Calculated properties

formula	space group	system	experiment	method	remark	result
VCo6Ge6	P6/mmm	on the lattice of HfCo6Ge6	-	DFT (r2SCAN)	-	mean distance to the nearest neighbour 2.430 Å; mean distance from the V site to its 20 nearest neighbours 3.014 Å
C5H4N2O2	P21/m	-	-	r2SCAN+D3(BJ)	-	formation energy -0.33 eV per atom
hafnium gallium oxide (Hf<sub>4</sub>GaO<sub>8</sub>)	F-43m	-1% biaxial strain parallel to (001)	-	DFT-PBEsol	-	volume 14.7 Å³ per atom
ytterbium ruthenium oxide (YbRuO<sub>3</sub>)	Pnma	-	-	hybrid DFT (HSE06)	doubtful: it includes the strain energy of another functional's geometry	formation energy -2.14 eV per atom
Nb	-	-0.8% biaxial strain parallel to (110)	unstrained Nb (Im-3m): volume 18.56 Å³/atom (diffraction)	r2SCAN+rVV10	-	volume 17.8 Å³ per atom
Ba-Cu-Au compound Ba<sub>4</sub>Cu<sub>2</sub>Au	P-1	P-1 atomic arrangement	-	DFT-PBEsol	-	formation energy -0.14 eV per atom
gold germanide (Au<sub>2</sub>Ge)	Fm-3m	lattice parameters set to Au<sub>2</sub>Si values	-	DFT-PBEsol	-	elastic constant C44 22.88 GPa; Poisson's ratio (Hill average) 0.441; longitudinal speed of sound in a polycrystal 3.679 km/s; transverse speed of sound in a polycrystal 1.192 km/s; elastic Debye temperature 154.8 K
YLuTa<sub>2</sub>N<sub>4</sub>O<sub>2</sub>	Fmm2	-	-	DFT-PBEsol	-	hole mass (harmonic mean over directions) 0.304 m_e; median energy of the optical transitions 4.386 eV